Computed values

Compound & Symmetry & Case & Functional & Remark & Result & measured \\
\hline
nickeline (nickel arsenide) & P6$_3$/mmc, No. 194 & - & r²SCAN & - & volume per atom 14.1 A^3/atom & volume 14.07 Å³/atom (diffraction) \\
KNaTa2Si4O14 & Pc & (120) surface & r²SCAN & may be polar & surface energy γ 1.48 J m⁻² & - \\